double perovskite Ba2ScTaO6 (Fm-3m) (ion: Cu, by: interstitial, directions: 1) was studied in r2SCAN (on a learned potential's structures, which DFT didn't relax again where its forces were small, with any size correction from that potential's own relaxations), where its diffusion barrier for interstitial Cu equals 0.90 eV. Within r2SCAN+rVV10, CrTiO<sub>5</sub> (chromium titanium oxide) (Cc, monoclinic) is found to have a volume of 13 Å^3/atom. Within r²SCAN, KLiCdO<sub>2</sub> (potassium lithium cadmium oxide) (C2/m, monoclinic) is found to have a net magnetic moment μ of 0.0 μ_B/atom. MgWO<sub>4</sub>·H<sub>2</sub>O (C2/c, monoclinic) was studied in r²SCAN, where its net magnetic moment μ equals 0.0 μ_B/atom. Within r2SCAN+rVV10, LaNi<sub>2</sub>Si<sub>2</sub> (lanthanum nickel silicide) (I4/mmm, tetragonal) is found to have a ΔH<sub>f</sub> of -0.7 eV per atom. FeCoP (iron cobalt phosphide) (Pnma, orthorhombic) was studied in r²SCAN, where its volume equals 11 Å^3/atom. Within r²SCAN, KMnO4 (potassium permanganate) (I-42m) is found to have a net magnetic moment μ of 0.0 μ_B/atom. YOAt (R-3m, rhombohedral) was studied in HSE06+D3, where its ΔH<sub>f</sub> equals -2.8 eV per atom. Within optB86b-vdW, delafossite AgInO2 (R-3m) is found to have a theoretical density of 7.09 g/cm^3 and a ΔE vs. competing phases of -24 meV atom⁻¹. Co<sub>4</sub>Zn<sub>5</sub>Ge<sub>3</sub> (cobalt zinc germanide) (P4mm, tetragonal) was studied in r²SCAN (remark: the magnetic order is undecided), where its net magnetic moment μ equals 0.0 μ_B/atom. Within r²SCAN, As2O5 (P212121) is found to have a net magnetic moment μ of 0.0 μ_B/atom. Within r2SCAN+rVV10, the (0 0 1) surface plane of K-Lu-Au compound KLu<sub>4</sub>Au<sub>5</sub> (P4/mmm, tetragonal) is found to have a WF of 1.9 eV. Within r²SCAN, Th<sub>2</sub>As<sub>3</sub>Se (P4/nmm, tetragonal) is found to have a ΔH<sub>f</sub> of -1.4 eV per atom. Within r2SCAN+rVV10, Ta<sub>5</sub>Si<sub>3</sub>As (P-1, triclinic) is found to have a net magnetic moment μ of 0.0 μ_B/atom. Within r2SCAN+U, K<sub>2</sub>CoO<sub>2</sub> (potassium cobalt oxide) (Ibam, orthorhombic) is found to have a ΔH<sub>f</sub> of -1.3 eV per atom. As measured, Mg2Si (cubic, Fm-3m) has a formation enthalpy of -63.59 kJ/mol. Within r²SCAN, anticotunnite Mg<sub>2</sub>Si is found to have a ΔH<sub>f</sub> of -0.1 eV per atom. Within r²SCAN, Pt3TlPb2 (P6/mmm) is found to have a volume of 23 Å^3/atom. InAs with 47% GaAs, doped with 10^18.45 cm⁻³ Cd, grown at 500 °C with anion share 0.2 and 10^−1 bar of hydrogen, annealed at 400 °C was studied in VASP (PBEsol), where its log₁₀ of the valence-band hole concentration in cm⁻³ equals 18.53, its acceptor level above the valence band maximum equals 0.0203 eV and its supersaturation Δμ equals -0.0740 eV. Ni9Si4B2 (I-42m) was studied in r²SCAN, where its ΔH<sub>f</sub> equals -0.5 eV per atom. GeRuSe (Pbca) was studied in r2SCAN+rVV10, where its ΔH<sub>f</sub> equals -0.2 eV per atom. The (011) surface of ThMgAg2Pb2 (Pmn21) was studied in r²SCAN, where its r2SCAN molecular adsorption energy of CH<sub>4</sub> equals -0.23 eV. Within HSE06, BaSnF4 (barium tetrafluorostannate) (P4/nmm) is found to have a calculated energy band gap of 4.4 eV. The (0001) surface plane of Y-Sn compound Y<sub>5</sub>Sn<sub>3</sub> (P6<sub>3</sub>/mcm, hexagonal) (differently terminated) was studied in r²SCAN, where its surface energy equals 1.1 J/m². Measurements on Li3N (P6/mmm) find a volume of 11.36 Å³/atom (diffraction). beta-Li3N (P63/mmc) was studied in r²SCAN, where its volume equals 8 Å^3/atom.